DFT results

monoclinic Li4Ca3Si2N6 in C2/m, #12 by HISS => computed bandgap energy E_g from HISS 4.47 eV, computed smallest vertical gap relative to the band gap E_g, both from HISS 0.21 eV
Cd4ZnO5 in R3m by HISS => computed bandgap energy E_g from HISS 1.84 eV, computed smallest vertical gap relative to the band gap E_g, both from HISS 0.00 eV [measured: Cd0.8Zn0.2O (alloy, Fm-3m): optical gap 2.52 eV (film, Optical gap)]
cubic ordered In0.75Al0.25As in P-43m, #215 by HISS => computed bandgap energy E_g from HISS 1.38 eV, computed smallest vertical gap relative to the band gap E_g, both from HISS 0.00 eV
orthorhombic LiInSeS in Pna21, #33 by HISS => computed bandgap energy E_g from HISS 3.37 eV, computed smallest vertical gap relative to the band gap E_g, both from HISS 0.00 eV
Li2CdSiO4 in I-42m by HISS => computed bandgap energy E_g from HISS 5.31 eV, computed smallest vertical gap relative to the band gap E_g, both from HISS 0.78 eV
tetragonal Ba2CaZrH2O4 in P4/mmm, #123 by HISS => computed bandgap energy E_g from HISS 4.68 eV, computed smallest vertical gap relative to the band gap E_g, both from HISS 0.00 eV
rhombohedral GaS in R-3m, #166 by HISS => computed bandgap energy E_g from HISS 2.72 eV, computed smallest vertical gap relative to the band gap E_g, both from HISS 0.36 eV [measured: GaS (3-layer polytype, R-3m): band gap 2.55 eV (film, room-temperature photoluminescence)]
GaAl3As2P2 in C2 by HISS => computed bandgap energy E_g from HISS 2.46 eV, computed smallest vertical gap relative to the band gap E_g, both from HISS 0.00 eV
rhombohedral BN in R3m, #160 by HISS => computed bandgap energy E_g from HISS 7.44 eV, computed smallest vertical gap relative to the band gap E_g, both from HISS 2.50 eV [measured: BN (h-BN, P63/mmc): band gap 6.1 eV]
tetragonal ZnAl2S4 in I-4, #82 by HISS => computed bandgap energy E_g from HISS 4.74 eV, computed smallest vertical gap relative to the band gap E_g, both from HISS 0.03 eV [measured: ZnAl2S4 (spinel, Fd-3m): band gap 3.42 eV]
orthorhombic ZnBeS2 in Pna21, #33 by HISS => computed bandgap energy E_g from HISS 5.15 eV, computed smallest vertical gap relative to the band gap E_g, both from HISS 0.06 eV
rhombohedral NaZnInSeS2 in R3m, #160 by HISS => computed bandgap energy E_g from HISS 2.77 eV, computed smallest vertical gap relative to the band gap E_g, both from HISS 0.00 eV